Calculated properties

r2SCAN+U gives PbMg$_7$Ge$_8$O$_{24}$ in R3 (spin-unpolarized) a volume of 10.2 Å³ per atom.
DFT (r2SCAN) predicts that eta-TiNi3 in P63/mmc has a volume of 11.4 Å³ per atom. When it is measured, the volume is 11.67 Å³/atom (diffraction).
r2SCAN+rVV10 gives Sr$_4$In$_2$N in I4$_1$/amd a volume of 29.6 Å³ per atom.
DFT (r2SCAN) gives Ni$_{13}$Zn$_3$ in I4/mmm a volume of 10.9 Å³ per atom.
DFT (r2SCAN) predicts that GdMg3Ni8 in R3m has a volume of 13.4 Å³ per atom.
DFT (r2SCAN) predicts that YRu2B2 in Fddd has a volume of 14.3 Å³ per atom.
hybrid DFT (HSE06) gives YCuTe$_2$ in P2/m a volume of 28.3 Å³ per atom.
hybrid DFT (HSE06) gives CaZrP$_2$ in R$\bar{3}$m a volume of 21.1 Å³ per atom.
r2SCAN+U gives Sr$_2$MnZrO$_6$ in Fm$\bar{3}$m a volume of 12.4 Å³ per atom.
hybrid DFT (HSE06) gives Pr$_7$ScNb$_8$O$_{32}$ in C2 a volume of 13.3 Å³ per atom.
DFT-PBEsol gives Ag$_7$Ga$_5$ in C2/m a volume of 16.5 Å³ per atom.
DFT (r2SCAN) predicts that LuAgGa$_2$ in Cmcm has a volume of 18.6 Å³ per atom.
DFT (r2SCAN) predicts that YCoSi$_2$ in Cmcm has a volume of 16.1 Å³ per atom.
DFT (r2SCAN) gives Ac in P63/mmc (no spin) a volume of 46.3 Å³ per atom.
DFT (r2SCAN) gives PtGa24B7N32 in P1 a volume of 10.3 Å³ per atom.
DFT (r2SCAN) predicts that La$_2$In$_3$Sn$_3$ in P4mm has a volume of 27.5 Å³ per atom.